Simulation summary

Within DFT (PBEsol), ordered In<sub>0.75</sub>Ga<sub>0.25</sub>P<sub>0.25</sub>As<sub>0.75</sub> (space group R3m) is found to have a lattice parameter along the a axis of 4.193 Å and a lattice parameter c of 41.26 Å.

Within PBE+D3, the point defect As<sub>S</sub> (site 2 of 3) in ordered SnS<sub>1.75</sub>Se<sub>0.25</sub> (space group R3m) (1-in-14 replacement) (remark: doubtful: it includes the strain energy of another functional's geometry) is found to have a substitutional energy of 1.92 eV.

A (1 0 0) slab of tantalum disilicide (TaSi<sub>2</sub>) (space group I4/mmm) (9.8 Å slab) was studied in DFT (PBE), where its average distance from each atom to its closest neighbor equals 2.613 Å, its separation of the film's two opposite outermost atomic planes equals 7.995 Å and its minimum nearest-neighbour distance equals 2.536 Å.

Within SevenNet-l3i5 (machine-learned potential), ordered Hf<sub>0.5</sub>Ti<sub>0.5</sub>Si<sub>2</sub> (space group Amm2) is found to have a min. optical phonon freq. at Γ (imag. as negative) of 125.2 cm⁻¹.

a M'-yttrium orthotantalate(0 1 0) slab (space group P2/c) (5.5 Å slab) was studied in DFT (PBE), where its E<sub>vac</sub> − E<sub>CBM</sub> equals 2.96 eV.

The point defect P<sub>S</sub> in ordered InTe<sub>0.25</sub>Se<sub>0.5</sub>S<sub>0.25</sub> (space group P3m1) (1-in-4 replacement) was studied in DFT-LDA (remark: doubtful: the moment doesn't fit the electron count, so bands are partly filled on this k-mesh), where its total magnetization of the cell equals 0.551 μB and its largest atomic spin magnetic moment equals 0.100 μB.

C4 Cs4 Cu1 Rh1 (space group P-3m1) was studied in DFT (PBEsol), where its V/N equals 27.6 A^3/atom.

Within r2SCAN meta-GGA, ordered ZnTe<sub>0.75</sub>Se<sub>0.25</sub> (space group Amm2) (remark: doubtful: it includes the strain energy of another functional's geometry) is found to have a formation energy from the elements of -0.62 eV per atom.

The point defect Na<sub>Zr</sub> in ordered Zr<sub>0.25</sub>Ti<sub>0.75</sub>Si (space group Pm) (-2.4% biaxial strain in the (100) plane (indexed on the ordered cell), 1 in 4) was studied in DFT (PBE), where its lattice parameter along the a axis equals 5.186 Å, its b-axis lattice constant equals 3.599 Å, its lattice parameter c equals 6.514 Å, its avg. dopant–NN distance (7 neighbors) equals 2.702 Å and its relative variation of the volume per atom equals 0.345 %.

The point defect Li<sub>Zn</sub> in Mg2 O3 Zn1 (space group P2/m) (1-in-8 replacement) was studied in r2SCAN meta-GGA, where its lattice parameter along the a axis equals 5.163 Å, its b-axis lattice constant equals 2.982 Å, its lattice parameter c equals 7.305 Å, its avg. dopant–NN distance (6 neighbors) equals 2.154 Å and its relative variation of the volume per atom equals -0.738 %.

an ordered Sr<sub>0.5</sub>Ca<sub>0.5</sub>TiO<sub>3</sub>(1 0 0) slab (space group I-42m) (8.1 Å slab) was studied in HSE06 hybrid DFT, where its calculated min. direct gap equals 4.042 eV.

S3 Se1 Ta1 W1 (space group Pm) was studied in PBE+D3(BJ), where its lattice parameter along the a axis equals 5.652 Å, its b-axis lattice constant equals 3.263 Å, its lattice parameter c equals 12.21 Å, its mass per unit volume equals 7.964 g/cm3, its average distance from each atom to its closest neighbor equals 2.443 Å and its angle between the a and c axes of the conventional cell equals 90.12 °.

Se1 Te2 Zn3 (space group P3m1) was studied in Stillinger-Weber (force field) (remark: without LO-TO splitting), where its highest Γ-point phonon frequency equals 309 cm⁻¹.

The (110) surface of NbFeZn2 (space group P4/mmm) (5.8 Å film) was studied in DFT (PBE), where its total magnetic moment per atom equals 0.58 Bohr magnetons per atom.

Within DFT (PBE), ordered Na<sub>0.5</sub>Li<sub>0.5</sub>AlSi<sub>2</sub>O<sub>6</sub> (space group C2) (remark: doubtful: it includes the strain energy of another functional's geometry) is found to have a formation energy from the elements of -2.72 eV per atom.

Within DFT (PBEsol), the (010) surface of TaW (space group Cmmm) (13.7 Å film) is found to have an average distance from each atom to its closest neighbor of 2.736 Å, a separation of the film's two opposite outermost atomic planes of 11.46 Å and a minimum nearest-neighbour distance of 2.676 Å.

Within HSE06 hybrid DFT, a rocksalt aluminium nitride(1 1 0) slab (4.3 Å slab) is found to have a calculated min. direct gap of 0.826 eV. Measurements on AlN (F-43m) find a smallest direct gap of 5.93 eV (film, spectroscopic ellipsometry).

S substituting for As in In2PAs (space group P-4m2) (1 in 8) was studied in DFT (PBE), where its lattice parameter along the a axis equals 4.297 Å, its lattice parameter c equals 6.093 Å, its avg. dopant–NN distance (4 neighbors) equals 2.682 Å and its relative variation of the volume per atom equals 0.439 %.

Within DFT (PBE), ordered Ta<sub>0.2</sub>Nb<sub>0.8</sub>N (space group Amm2) (remark: doubtful: it includes the strain energy of another functional's geometry) is found to have a formation energy from the elements of -1.16 eV per atom.

A (010) surface slab of Cl1 K1 O3 (thickness ~8 Å, S replacing the outermost O atoms) was studied in DFT (PBEsol), where its average distance from each atom to its closest neighbor equals 1.800 Å, its geometric thickness (center to center of the outermost atoms) equals 8.766 Å and its nearest-neighbor distance between a substituted site and the rest of the film equals 1.989 Å.

Within DFT (PBEsol), the (010) surface of V2HfTa2C5 (space group Immm) (6.6 Å film) is found to have an average distance from each atom to its closest neighbor of 2.097 Å, a separation of the film's two opposite outermost atomic planes of 4.575 Å and a minimum nearest-neighbour distance of 1.937 Å.

Within PW91, a 2D sheet of Br1 Ge2 P1 (in-plane strain ε<sub>xx</sub> = ε<sub>yy</sub> = +2%) is found to have a valence band maximum below the vacuum level of 5.53 eV.

an As1 In3 P1 Sb1(1 0 0) slab (space group Imm2) (8.7 Å slab) was studied in r²SCAN+rVV10, where its E<sub>vac</sub> − E<sub>CBM</sub> equals 4.00 eV.

Within DFT (PBEsol), the (100) surface of tetragonal BaFe2As2 (space group I4/mmm) (9.8 Å film) (remark: doubtful) is found to have a vacuum work function of 3.83 eV. In experiments on BaFe2As2 (122-type iron arsenide, I4/mmm), the work function is 1.8 eV ((001) face, photoemission spectroscopy).

Within PBE+D3, a sheet of CdGeI6 (space group P312) (1 layer) is found to have an E<sub>vac</sub> − E<sub>CBM</sub> of 5.69 eV.

Within revPBE, the neutral point defect O<sub>i</sub> in ordered Al<sub>0.75</sub>In<sub>0.25</sub>N (space group Pm-3m) (32-atom host supercell) is found to have a calculated largest energy gap near the Fermi level of 2.383 eV and a calculated gap between the highest occupied and lowest unoccupied levels of 2.383 eV.

an Al1 In2 N1 Sb2(1 0 0) slab (space group I-4m2) (8.2 Å slab) was studied in r2SCAN meta-GGA (remark: doubtful: it includes the strain energy of another functional's geometry), where its specific surface energy equals 0.39 J/m².

A 2D sheet of chloromagnesite (anhydrous magnesium chloride) (layer count 4) was studied in r2SCAN meta-GGA, where its valence band maximum below the vacuum level equals 8.44 eV.

A 2D sheet of anhydrous lithium hydroxide (LiOH) (space group P4/nmm) (layer count 3) was studied in r²SCAN+D3(BJ), where its cleavage energy equals 0.46 J/m².

Al2B2Sb3P (space group Fmm2) was studied in MACE-MPA-0 (machine-learned potential), where its longitudinal wave velocity of the polycrystalline aggregate equals 4.945 km/s, its isotropic aggregate V<sub>S</sub> equals 2.394 km/s and its Debye temperature from elastic constants equals 289.2 K.

A 2D sheet of S1 Se3 Sn1 Zr1 (space group Cm) (layer count 2) was studied in PBE+D3(BJ), where its density of states N(E) averaged over approximately E<sub>F</sub> ± 0.2 eV equals 0.192 states/eV per atom.

CuPt-ordered GaAs<sub>0.5</sub>Sb<sub>0.5</sub> (space group R3m) was studied in r2SCAN meta-GGA (remark: doubtful), where its density of states N(E) averaged over approximately E<sub>F</sub> ± 0.4 eV equals 0.021 states/eV per atom.